compound; symmetry; system; theory; remark; result; experiment
TaI₄; No. 124; -; MACE-MPA-0 (machine-learned potential); -; formation enthalpy -0.5 eV/atom; -
InGa2As3; I-4m2; +0.8% biaxial strain in the (001) plane; RPBE; -; calculated band gap 0.0 eV; -
CoNi; No. 194; at the lattice parameters of CoCu; DFT-LDA; -; net spin moment 1.2 μB/atom; unstrained Co0.5Ni0.5 (alloy, Fm-3m): saturation moment per atom 1.14 μB
Y2AlN3; P-3m1; at 8 GPa; WC; -; calculated band gap 0.3 eV; -
ordered Hf₀.₅Zr₀.₅O₂; No. 7; under uniaxial strain of -2% in the [010] direction; DFT-LDA; -; "strain energy Es 4.031 meV per atom; σ (uniaxial, tension positive) -5.884 GPa"; -
MnFe₂Pd₉; No. 123; -; AM05; -; "DOS near EF (about ±0.4 eV) 0.926 states/eV per atom; spin polarisation in the vicinity of the Fermi level -33.16 %; largest atomic spin magnetic moment 3.883 μ_B"; -
NbC; No. 216; -; SCAN; -; "DOS near EF (about ±0.2 eV) 0.411 states/eV per atom; average Fermi velocity 6.182 10⁵ m/s"; -
Pb₃Cd₃STe₅; No. 47; -; DFT (PBE); -; formation enthalpy -0.3 eV/atom; -
ordered Mg₀.₅Zn₀.₅O; No. 26; under uniaxial strain of -0.8% in the [100] direction; DFT (PBEsol); -; volume 12 Å³/atom; -
HfO2; I4/m; on the lattice of TiO2; DFT (r2SCAN); -; calculated band gap 5.3 eV; unstrained HfO2 (monoclinic, P21/c): band gap 5.7 eV
HfSSe; -; nanosheet; DFT (PBEsol); without LO-TO splitting; highest-frequency Γ mode without LO–TO splitting 309 1/cm; -
MgSnN₂; No. 187; -; PET-OMat-S (machine-learned potential); -; volume 13 Å³/atom; -
Sn₂SiGeO₈; No. 47; (001) biaxial strain, ε = -1%; DFT (PBEsol); -; "maximum first-shell bond length around silicon 1.911 Å; lattice strain Δd/d0 of the (001) planes 0.377 %"; -
fluorite-type CoSi₂; No. 225; -; GFN1-xTB (tight binding); without LO-TO splitting; highest-frequency Γ mode without LO–TO splitting 336 1/cm; -
HfVO₄; No. 4; collinear AFM, moments changing sign from one (010) plane to the next; LDA+U; -; largest atomic spin magnetic moment 1.017 μ_B; -
Cu₃Te₂; No. 99; (001) biaxial strain, ε = +1.5%; DFT (PBEsol); -; "unit-cell parameter a 4.054 Å; length of lattice vector c 5.819 Å; theoretical density 7.742 g cm⁻³; mean nearest-neighbor separation 2.602 Å; distance from copper to the closest atom in its first coordination shell 2.579 Å; maximum first-shell bond length around copper 2.871 Å"; -
ordered K₁.₅Li₀.₅O; No. 224; at 16 GPa; DFT (r2SCAN); -; volume 15 Å³/atom; -
YSc3InN5; R3m; -; AM05; -; directionally averaged hole effective mass (harmonic mean) 0.399 mₑ; -
HfS₂; No. 164; at the lattice parameters of HfSe₂; optB88-vdW; without LO-TO splitting; highest-frequency Γ mode without LO–TO splitting 298 1/cm; unstrained HfS2 (P-3m1): highest zone-centre phonon 338 cm⁻¹ (Raman at room temperature)
WCu; No. 67; at the lattice parameters of WAg; DFT (PBEsol); -; "density of states at the Fermi energy 0.496 states/eV per atom; average Fermi velocity 4.831 10⁵ m/s"; -
Co; No. 225; -; MACE-MPA-0 (machine-learned potential); -; volume 11 Å³/atom; volume 11.13 Å³/atom (291 K, diffraction)
thortveitite-type In₂Ge₂O₇; -; under biaxial strain of +3.6% in the (010) plane, other dimensions fixed; HSE06@PBE; -; calculated band gap 2.8 eV; unstrained In2Ge2O7 (C2/m): band gap 4.43 eV
Tl6SiGeF14; Cmmm; +2.4% biaxial strain in the (100) plane, other dimensions held; DFT (r2SCAN); doubtful; directionally averaged hole effective mass (harmonic mean) 1.234 mₑ; -
Mn3ZnTe4; P-43m; -; DFT (PBEsol); -; "DOS near EF (about ±0.2 eV) 0.386 states/eV per atom; spin polarisation in the vicinity of the Fermi level -60.59 %; largest atomic spin magnetic moment 4.155 μ_B"; -
Ca₂Fe₇AsP₃; No. 31; -; DFT (PBE); -; largest atomic spin magnetic moment 2.290 μ_B; -
Li₂TlIn; No. 216; -; PET-OMat-S (machine-learned potential); -; volume 22 Å³/atom; -
Ga2TeSe; R3m; -; DFT-LDA; doubtful: the gap is so narrow that the bands may be crossed or inverted; calculated smallest direct gap 0.132 eV; GaTe0.5Se0.5 (alloy, monoclinic, C2/m): band gap 1.8 eV (nanostructure, photoluminescence)
WC-type NbN; No. 187; -; WC; -; DOS near EF (about ±0.2 eV) 0.117 states/eV per atom; -
CrB-type YSi; No. 63; -; DFT (PBE); doubtful: it includes the strain energy of another functional's geometry; formation enthalpy -0.9 eV/atom; formation enthalpy -135 kJ/mol, or -0.698 eV/atom (298 K)
GaP; No. 166; (11-20) biaxial strain, ε = +1%; PET-OMAD-S (machine-learned potential); -; "strain energy Es 2.056 meV per atom; average in-plane stress (tensile positive) 1.591 GPa"; -
MnFe₂Pt₃Ni₆; No. 25; under biaxial strain of +3.6% in the (100) plane, other dimensions fixed; MACE-MPA-0 (machine-learned potential); -; "strain energy Es 41.39 meV per atom; average in-plane stress (tensile positive) 13.25 GPa"; -
ZnSn₂CdO₄; No. 99; -; DFT (PBE); -; "theoretical density 5.609 g cm⁻³; mean nearest-neighbor separation 2.165 Å; unit-cell parameter a 3.889 Å; length of lattice vector c 9.380 Å; Cd-site bond length averaged over the 2 nearest neighbours 2.285 Å"; -